Computed values

Compound & System & Method & Result & experimental value \\
\hline
rock salt lanthanum mononitride & uniaxially strained by +2.4% along [001] & DFT-LDA & volume 18.0 Å3/atom & unstrained LaN (Fm-3m): volume = 18.30 Å³/atom (diffraction) \\
10H-zinc monosulfide & +1.5% biaxial (0001) strain at constant perpendicular cell length & HSE06@PBE & calculated lowest direct bandgap 3.216 eV & unstrained ZnS (β, F-43m): band gap = 3.54 eV (300 K) \\